Simulation summary

Compound & Space group & Theory & Remark & Highest zone-center phonon frequency [cm⁻¹] & expt. \\
\hline
barium hexaferrite (BaFe12O19) & - & r2SCAN+rVV10 & without LO-TO splitting & 696 & BaFe12O19 (M-type hexaferrite (magnetoplumbite), P63/mmc): highest zone-centre phonon 720 cm⁻¹ (film, Raman scattering) \\
FePS3 & C2/m, monoclinic & revPBE+D3 & D3 may have made this false; without LO-TO splitting & 566 & highest zone-centre phonon 580 cm⁻¹ (at room temperature, by Raman scattering, on a single crystal) \\
corundum-type Cr2O3 & - & r2SCAN0 & without LO-TO splitting & 726 & - \\
AlSb & F-43m, cubic & HSEsol & without LO-TO splitting & 323 & highest zone-centre phonon 319 cm⁻¹ (infrared reststrahlen reflectivity) \\
MnTiO3-I & - & vdW-DF-cx & without LO-TO splitting & 632 & highest zone-centre phonon 684 cm⁻¹ (ilmenite, ceramic, 300 K, Raman spectroscopy) \\
layered LiCoO2 & R-3m, rhombohedral & BEEF-vdW & without LO-TO splitting & 565 & highest zone-centre phonon 595 cm⁻¹ (rhombohedral layered, Raman spectroscopy) \\
orthorhombic YFeO3 & Pnma, orthorhombic & r2SCAN+U & without LO-TO splitting & 650 & - \\
ilmenite NiTiO3 & - & revPBE & without LO-TO splitting & 641 & highest zone-centre phonon 705 cm⁻¹ (powder, Raman spectroscopy) \\
CuAs2O4 & P42/mbc & revPBE+D3 & without LO-TO splitting & 742 & highest zone-centre phonon 810 cm⁻¹ (micro-Raman) \\
rock-salt BaO & - & r2SCAN0 & without LO-TO splitting & 119 & highest zone-centre phonon 146 cm⁻¹ (infrared TO mode) \\
magnetite (Fe3O4) & Fd-3m, cubic & vdW-DF3-opt2 & without LO-TO splitting & 616 & highest zone-centre phonon 667 cm⁻¹ (magnetite (inverse spinel), micro-Raman) \\
chalcostibite CuSbS2 & - & SCAN & without LO-TO splitting & 334 & CuSbS2 (chalcostibite, Pnma): highest zone-centre phonon 335 cm⁻¹ (film, Raman) \\